DFT results

Within MACE-MPA-0 (machine-learned potential), alpha-cristobalite silica (P4₁2₁2) (-0.5% (001) biaxial strain) is found to have a volume of 15.3 Å³ per atom. Experimentally, unstrained SiO2 (P41212) has a volume of 14.27 Å³/atom (diffraction).
Within HSE06, Ag3PS4 (Pmn21) (+1% biaxial strain in the (100) plane) is found to have a calculated band gap of 2.21 eV. In experiments on unstrained Ag3PS4 (Pmn21), the band gap is 2.43 eV (powder, diffuse reflectance).
Cs4H3Br (Pmmm) was studied in PET-MAD-S 1.6 (machine-learned potential), where its shear modulus (Hill average) equals 5.68 GPa, its Young's modulus (Hill average) equals 14.37 GPa, its Poisson's ratio (Hill average) equals 0.265, its longitudinal speed of sound in a polycrystal equals 2.303 km/s, its transverse speed of sound in a polycrystal equals 1.302 km/s and its elastic Debye temperature equals 128.2 K.
B1 Hf2 (R3̄m) was studied in r2SCAN+rVV10+SOC, where its density of states within about 0.2 eV of the Fermi level equals 0.504 states/eV per atom.
Within r2SCAN+D3(BJ), MgSnF6 (R-3) is found to have a calculated band gap of 6.36 eV.
ordered ZrVSi₀.₂₅Ge₀.₇₅ (I4mm) was studied in r2SCAN+SOC, where its volume equals 16.7 Å³ per atom.
F6 Na1 Rh1 (R3̄) was studied in SevenNet-0 (machine-learned potential) (remark: doubtful: it relaxed to a cell whose proportions differ from the given one's by over 8%), where its bulk modulus equals 7 GPa.
Within HSE06, Bi4 Ge1 Te7 (P3̄m1) (-1% (0001) biaxial strain) is found to have a calculated band gap of 1.03 eV. Measurements on unstrained Bi4 Ge1 Te7 (layered, alternating Bi2Te3 quintuple and GeBi2Te4 septuple layers, PbBi4Te7 type, P-3m1) find a band gap of 0.17 eV (single crystal, 23 K, ARPES).
ordered Cd₀.₅Zn₀.₅S₀.₇₅Se₀.₂₅ (Pm) was studied in r2SCAN+D4 (remark: doubtful: it includes the strain energy of another functional's geometry), where its energy of formation equals -0.89 eV per atom.
Pb3 Sn1 Te4 (C2/m) was studied in PET-MAD-S 1.6 (machine-learned potential) (remark: without LO-TO splitting), where its top optical phonon equals 106 cm⁻¹. Experimentally, Sn0.25Pb0.75Te (alloy, Fm-3m) has a highest zone-centre phonon of 35.7 cm⁻¹ (film, 300 K, infrared reflectivity).
Within PBEsol, ordered Hg₀.₁₂₅Zn₀.₈₇₅S₀.₅Se₀.₅ (P3m1) is found to have a calculated smallest direct gap of 0.303 eV.
Hf1 Nb1 O4 (I4̄m2) (under 12 GPa) was studied in HSE06, where its density of states within about 0.2 eV of the Fermi level equals 0.492 states/eV per atom.
Al3 Y1 Zn2 (P6/mmm) was studied in PBEsol, where its resistivity times mean free path, ρλ (along c) equals 10.27 10⁻¹⁶ Ω m².
ordered Cd₀.₆Zn₀.₄Se₀.₄Te₀.₆ (R3m) was studied in r²SCAN (remark: without LO-TO splitting), where its top optical phonon equals 217 cm⁻¹.
Ir2InSn (P4/mmm) was studied in LDA (remark: without LO-TO splitting), where its top optical phonon equals 204 cm⁻¹.
B4 Hf1 Ta1 (P6/mmm) was studied in HSE06, where its volume equals 9.4 Å³ per atom.
Ag1 As2 Au1 Cs4 (C2/m) was studied in PBEsol, where its volume equals 34.9 Å³ per atom.
Within r²SCAN, Bi1 Ga2 Ir4 Nb4 Sb1 (I4̄) is found to have an energy of formation of -0.58 eV per atom.
Within PBEsol, Ga1 N2 S1 Zr4 (P6̄m2) is found to have a bulk modulus of 169 GPa.
Within PBEsol, In3AlSb2As2 (Pmm2) is found to have a volume of 29.8 Å³ per atom.
Within DD-PBE0, ordered RbNa₀.₅Li₀.₅S (P4̄m2) (using the K₂NaLiS₂ cell parameters) is found to have a calculated smallest direct gap of 5.030 eV.
ordered Sc₂Se₁.₅S₀.₅Te (C2) (+1% (010) biaxial strain) was studied in r²SCAN, where its volume equals 26.9 Å³ per atom.
Within mTASK, As1 Au1 Ba1 Ca1 (F4̄3m) (using the BaCaAuSb cell parameters) is found to have a calculated smallest direct gap of 1.856 eV.
BaCa3Ge8 (R32) (-3% uniaxial strain along [0001]) was studied in r²SCAN, where its mean transverse strain equals 0.708 %.